PbLi2O3 in C2/c | HSE06 | mean atomic volume 10.6 Å³/atom
Sn2Li5 in R-3m | r2SCAN+rVV10 | mean atomic volume 17.9 Å³/atom; vs expt.: volume 18.37 Å³/atom (diffraction)